Simulation summary

cubic manganese orthosilicate (Fd-3m), in the Co₂SiO₄ lattice by LDA -> max. atomic spin moment ms 3.900 μB [measured: unstrained Mn2SiO4 (tephroite, Pnma): ordered moment 2.56 μB (single crystal, for Mn, 20 K, M1 site, antiferromagnetic component, in applied magnetic field, polarized neutron diffraction)]
hexagonal strontium stannate (P6₃mc) by PBE -> cell volume per atom 17.7 Å3/atom [measured: SrSnO3 (Pnma): volume 13.07 Å³/atom (diffraction)]